K2TeI6 (P21/c): calculated and measured properties

### Band gap
| source | value | notes |
|---|---|---|
| r2SCAN+rVV10 | 1.81 eV | calculated |
| DFT-HSE06 | 2.17 eV | calculated |
| experiment | 1.38 eV | optical gap, optical |